First-principles data

formula; space group; functional; V/N [Å³/atom]; experimental value
SnHg3Mg4S6Te2; I4mm, no. 107; PET-OMat-S (machine-learned potential); 24.1; -
Mg2Ga2Al3; C2/m, no. 12; PET-MAD-S 1.6 (machine-learned potential); 18.3; -
Hf2TeSe; Pc; PBEsol; 20.9; -
Au2GaSn2; Cmc2_1, no. 36; r²SCAN+rVV10; 23.6; -
Zr4CSb2As; P-3m1, no. 164; PET-OMAD-S (machine-learned potential); 19.4; -
InAlS2; Pnma; rev-vdW-DF2; 23.9; -
BaLa3Sr4Zn2; Amm2, no. 38; SevenNet-l3i5 (machine-learned potential); 41.2; -
Hf2NbB6; P6/mmm, no. 191; PET-MAD-S 1.6 (machine-learned potential); 9.7; -
BaMn3As3; P63/m; MACE-MPA-0 (machine-learned potential); 20.4; -
BaCaSr2Zn2Bi4; Cm; r2SCAN; 34.1; -
Mg6ZnIn2; P-62m; r2SCAN; 21.4; -
In6GaBi; P4/mmm, no. 123; r2SCAN; 26.3; -
β-NaGaO2; -; r²SCAN+rVV10; 12.9; volume = 13.12 Å³/atom (diffraction)
MgScGa; P6_3/mmc, no. 194; MACE-MPA-0 (machine-learned potential); 19.2; -
PbB2O3F2; P31m, no. 157; r²SCAN+rVV10; 10.2; -
Cd2OSe; Cmc2_1, no. 36; MACE-MPA-0 (machine-learned potential); 21.0; -